Simulation summary

Li<sub>4</sub>BO<sub>2</sub>I<sub>3</sub> (C2)
functional: DFT (PBE)
formation energy ΔE<sub>cp</sub> relative to the most competing phases: 41 meV per atom

hcp Ga (P6<sub>3</sub>/mmc)
functional: r2SCAN meta-GGA
calculated band gap E<sub>g</sub>: 0.00 eV
observed: Ga (Cmce): band gap = 0 eV (a metal, no gap)

tetragonal AgTmTe2
functional: r2SCAN+rVV10
mean atomic volume: 28.4 Å3/atom

MgCrO<sub>2</sub> (C2/m)
functional: r2SCAN+U
ρ<sub>calc</sub>: 4.41 g/cc

Ag<sub>2</sub>CO<sub>3</sub> (P-62m)
functional: HSE06 hybrid DFT
calculated band gap E<sub>g</sub>: 2.07 eV
observed: Ag2CO3 (monoclinic, P21/m): band gap = 2.5 eV

Lu2MgPtO6 (P21/c)
functional: r2SCAN meta-GGA
total magnetic moment per atom: 0.00 μB/atom

Na<sub>2</sub>RuNbO<sub>6</sub> (C2/m)
functional: r2SCAN meta-GGA
ρ<sub>calc</sub>: 4.92 g/cc
cohesive energy (E<sub>coh</sub>): 5.25 eV atom⁻¹
density of states at the Fermi energy: 0.037 per eV per atom

HfIr<sub>5</sub>Be<sub>2</sub> (P4/mmm)
functional: r2SCAN meta-GGA
formation energy from the elements: -0.68 eV atom⁻¹

KRuSe<sub>2</sub> (C2/c)
functional: r2SCAN meta-GGA
mean atomic volume: 27.3 Å3/atom

Ca<sub>6</sub>HfO<sub>8</sub> (Fm-3m)
functional: HSE06 hybrid DFT
calculated band gap E<sub>g</sub>: 5.85 eV

LiNiVO4 (Imma)
functional: DFT (PBE)
total magnetic moment per atom: 0.00 μB/atom

ZnNi<sub>3</sub>O<sub>6</sub> (R3)
functional: r2SCAN+U
mean atomic volume: 9.2 Å3/atom